Simulation summary

With r2SCAN+rVV10, we obtain for 1T-CrTe2 (space group P-3m1) (remark: the magnetic order is undecided) a net magnetic moment of 0.9 μB per atom. As measured, it has a saturation moment per atom of 0.7 μB (magnetisation).